{"formula": "H6Li2MgZn", "sg": "Fm-3m", "xc": "DFT (PBEsol)", "formation energy [eV/atom]": -0.07}
{"formula": "Te2PbO6", "sg": "P21/c", "xc": "DFT (PBEsol)", "remark": "doubtful", "mean distance to the nearest neighbour [Å]": 1.956, "lattice constant b [Å]": 5.089, "lattice constant c [Å]": 11.17}
{"formula": "BrClH2Sr2", "sg": "P4mm", "case": "shear strain of +6.75% between the [110] and [001] directions", "xc": "hybrid DFT (HSE06)", "calculated band gap [eV]": 4.95}
{"formula": "Fe2Hf", "sg": "Fd-3m", "xc": "PET-OMat-S (machine-learned potential)", "formation energy [eV/atom]": -0.32}
{"formula": "AlCaGaTe4", "sg": "I222", "xc": "DFT-LDA", "hole mass (harmonic mean over directions) [m_e]": 0.249}
{"formula": "Na6OTe5", "sg": "P31m", "xc": "MACE-MPA-0 (machine-learned potential)", "volume [Å³/atom]": 31.7}
{"formula": "CCsNS", "sg": "Pnma", "case": "-1% (001) biaxial strain", "xc": "PBE+D3(BJ)", "calculated band gap [eV]": 4.26}
{"formula": "Hf3Bi2S3", "sg": "P-62m", "xc": "PET-OMAD-S (machine-learned potential)", "bulk modulus [GPa]": 79}
{"formula": "Ag2Al2SSe3", "sg": "P3m1", "xc": "PBE+D3(BJ)", "formation energy [eV/atom]": -0.38}
{"formula": "InGa3P4", "sg": "Cm", "xc": "DFT (PBEsol)", "density [g/cm³]": 4.351, "mean distance to the nearest neighbour [Å]": 2.376, "lattice constant a [Å]": 14.56, "lattice constant b [Å]": 3.907, "lattice constant c [Å]": 6.781, "β of the conventional cell [°]": 117.6}
{"formula": "Hf3Zr3CN5", "sg": "Cm", "case": "+3% uniaxial strain along [100], other dimensions held", "xc": "DFT (PBE)", "mean distance to the nearest neighbour [Å]": 2.291, "shortest distance from N to its first shell of neighbours [Å]": 2.284, "longest distance from N to its first shell of neighbours [Å]": 2.393}
{"formula": "C2NbTa", "sg": "Cm", "case": "+0.5% strain applied along the [001] axis", "xc": "DFT (PBEsol)", "longest distance from C to its first shell of neighbours [Å]": 2.241, "mean transverse strain [%]": -0.127}
{"formula": "MoSe4W", "sg": "P-6m2", "case": "-1% (0001) biaxial strain", "xc": "GFN1-xTB (tight binding)", "remark": "doubtful: it relaxed to a cell whose proportions differ from the given one's by over 8%", "energy relative to the unstrained cell [meV/atom]": 2.158, "mean in-plane stress, positive in tension [GPa]": -1.823}
{"formula": "GeO8Si2Zr", "sg": "I-4", "xc": "DFT (PBEsol)", "remark": "doubtful", "hole mass (harmonic mean over directions) [m_e]": 1.266}
{"formula": "Ga2Al3BN6", "sg": "P3m1", "xc": "PBE0@PBE", "calculated smallest direct gap [eV]": 4.806}
{"formula": "galena (PbS)", "sg": "Fm-3m", "xc": "DFT (PBEsol)", "Poisson's ratio (Hill average)": 0.268, "longitudinal speed of sound in a polycrystal [km/s]": 3.676, "transverse speed of sound in a polycrystal [km/s]": 2.071, "elastic Debye temperature [K]": 232.4, "lab value": "Poisson's ratio = 0.28 (300 K, ultrasonic pulse-echo), longitudinal speed of sound = 3.75 km/s (298 K), transverse speed of sound = 1910 m/s (NaCl type), Debye temperature = 228 K"}
{"formula": "demicheleite-(Br) (BiBrS)", "sg": "Pnma", "case": "+3.6% strain applied along the [010] axis", "xc": "PET-OMat-S+D3(BJ) (machine-learned potential)", "volume [Å³/atom]": 27.0, "lab value": "unstrained BiBrS (Pnma): volume = 26.00 Å³/atom (diffraction)"}
{"formula": "ilmenite-type MgO3Si", "xc": "PET-MAD-S 1.6 (machine-learned potential)", "elastic constant C44 [GPa]": 106.6, "Poisson's ratio (Hill average)": 0.228, "longitudinal speed of sound in a polycrystal [km/s]": 9.982, "transverse speed of sound in a polycrystal [km/s]": 5.922, "elastic Debye temperature [K]": 947.1, "lab value": "C44 = 106 GPa (ilmenite structure, 298 K), Poisson's ratio = 0.24 (akimotoite), longitudinal speed of sound = 10.1 km/s (akimotoite), transverse speed of sound = 5.89 km/s (akimotoite), Debye temperature = 943 K (ilmenite, 298 K, from elastic constants, from room-temperature elastic moduli)"}
{"formula": "Mn5Pt2Re", "sg": "P4/mmm", "case": "+3% (001) biaxial strain", "xc": "r²SCAN+rVV10", "density of states within about 0.2 eV of the Fermi level [states/eV per atom]": 0.792, "spin polarisation near the Fermi level [%]": 22.68, "largest spin moment on one atom [μB]": 3.869}
{"formula": "HfN4V3", "sg": "Cmmm", "case": "lattice parameters set to HfTi3N4 values", "xc": "DFT (r2SCAN)", "net magnetic moment [μB/atom]": 0.68}
{"formula": "CdO6Pb5", "case": "nanosheet", "xc": "revPBE", "ionization energy [eV]": 4.19}
{"formula": "BiVO4", "sg": "Pbcn", "xc": "DFT (PBE)", "calculated band gap [eV]": 2.50}
{"formula": "Ti2PtNiSi4", "sg": "Pm", "xc": "SevenNet-l3i5 (machine-learned potential)", "volume [Å³/atom]": 15.1}
{"formula": "N8Si3Zr3", "sg": "Imm2", "xc": "MACE-MPA-0 (machine-learned potential)", "bulk modulus [GPa]": 139}